Cs2HgB9Se9 (P-1): calculated and measured properties

Volume. Calculations give 25.93 Å³/atom with r2SCAN. In the lab it is 24.61 Å³/atom (diffraction).